First-principles data

[r²SCAN] ZrCuSi (space group P-6m2): formation enthalpy = -0.7 eV/atom
[HSE06] Mg3BN3 (space group P63/mmc), -0.75% biaxial strain in the (0001) plane: unit cell dimension a = 3.507 Å, unit-cell parameter c = 16.07 Å, ρ = 2.439 g/cc, mean nearest-neighbor separation = 1.734 Å, smallest first-neighbour distance of nitrogen = 1.336 Å, longest center-to-vertex distance in the N coordination polyhedron = 2.042 Å; vs lab value: Mg3BN3 (hexagonal, Mg3BN3(I), low-pressure phase, P63/mmc): density 2.4 g/cm³ (calculated from lattice parameters); unstrained Mg3BN3 (P63/mmc): a = 3.545, c = 16.035 Å (diffraction)
[AM05] orthorhombic TiNbB4 (space group Pmmm), (1,1) superlattice: density of electronic states g(E) within roughly 0.4 eV on either side of the Fermi level = 0.240 states/eV per atom
[PET-OMat-S (machine-learned potential)] orthorhombic TaMoRhPt (space group Pmmm) (remark: without LO-TO splitting): highest optical phonon frequency at Γ = 201 1/cm
[TASK] orthorhombic RbSr2TaO5 (space group Immm), in the RbBa2TaO5 lattice: computed bandgap = 4.3 eV
[LDA] cubic Zr2MoAu (space group Fm-3m), in the Ti2MoAu lattice: density of electronic states g(E) within roughly 0.2 eV on either side of the Fermi level = 0.655 states/eV per atom, mean Fermi velocity ⟨v_F⟩ = 4.755 10⁵ m/s
[B1WC] 3R-WSe2: computed minimum direct band gap = 2.455 eV; vs lab value: WSe2 (2H, P63/mmc): smallest direct gap 1.78 eV (single crystal, 117 K, A exciton series limit, n = 2 to 5, thickness above 200 nm, exciton absorption series)
[N12-SX] tetragonal MgAg2SiSe4 (space group I-42m), +1.5% strain applied along the [001] axis: computed bandgap = 1.9 eV